DFT results

Within GGA-PBEsol, double perovskite Sr2NiTeO6 [C2/m] is found to have a calculated electronic band gap of 0.39 eV. In the lab, it shows an optical gap of 3.71 eV (from a Tauc plot for direct transitions, at 298 K, by diffuse reflectance, on a powder).